Task: estimate the DFT-HSE06 result for HgLi2Se4Si in I-4.
Answer: mean atomic volume 24.4 Å^3/atom

When unstrained Ba2ZnWO6 (Fm-3m) is measured, the volume is 13.37 Å³/atom (diffraction).
Task: estimate the DFT-r2SCAN result for cubic double perovskite barium zinc tungstate (+3.6% equibiaxial strain in (110)).
Answer: mean atomic volume 14.1 Å^3/atom

Task: estimate the rVV10 result for Mo3S5SnTe3 in P3m1.
Answer: mean atomic volume 23.0 Å^3/atom

Task: estimate the DFT-r2SCAN result for Ge2HfN4 in R3m.
Answer: mean atomic volume 11.2 Å^3/atom

In the lab, BaAu2Sn2 (P4/nmm) shows a volume of 25.76 Å³/atom (273 K, diffraction).
Task: estimate the AM05 result for BaAu2Sn2 in I4/mmm (remark: doubtful: it relaxed to a cell whose proportions differ from the given one's by over 8%).
Answer: mean atomic volume 26.3 Å^3/atom

Q: What does BLYP give for Mg2ScCu intermetallic in I4/mmm?
A: The mean atomic volume is 20.3 Å^3/atom.

Q: What does DFT-r2SCAN give for Ru6Zn2SiGe3 in I4mm?
A: The mean atomic volume is 13.3 Å^3/atom.

Task: estimate the GFN1-xTB (tight binding) result for tin silicide (SnSi4) in C2/m.
Answer: mean atomic volume 23.6 Å^3/atom

Task: estimate the optB88-vdW result for Ca4GeTe5 in I4.
Answer: mean atomic volume 31.7 Å^3/atom

In the lab, unstrained Si (Fd-3m) shows a volume of 20.02 Å³/atom (300 K, diffraction).
Task: estimate the DFT-r2SCAN result for Si in C2/m (+2% uniaxial strain along [100]).
Answer: mean atomic volume 21.2 Å^3/atom

Task: estimate the DFT-r2SCAN result for Na3AuSe2 in R-3c.
Answer: mean atomic volume 25.8 Å^3/atom

Task: estimate the PET-OMat-S (machine-learned potential) result for GaGe2Nb4Sb4Si in I-42m.
Answer: mean atomic volume 19.2 Å^3/atom

Q: What does DFT-r2SCAN give for Cu2GeS3TeZn in Cm?
A: The mean atomic volume is 20.5 Å^3/atom.

In the lab, ZrNi2Si2 (I4/mmm) shows a volume of 13.61 Å³/atom (diffraction).
Q: What does DFT-r2SCAN give for zirconium nickel silicide (ZrNi2Si2) in I4/mmm?
A: The mean atomic volume is 13.6 Å^3/atom.

Q: What does rigid-ion Morse (force field) give for magnesium zinc oxide (Mg4ZnO5) in I4/mmm (at 3 GPa)?
A: The mean atomic volume is 9.3 Å^3/atom.

Task: estimate the BEEF-vdW result for ZrMoSe4 in P-6m2.
Answer: mean atomic volume 24.9 Å^3/atom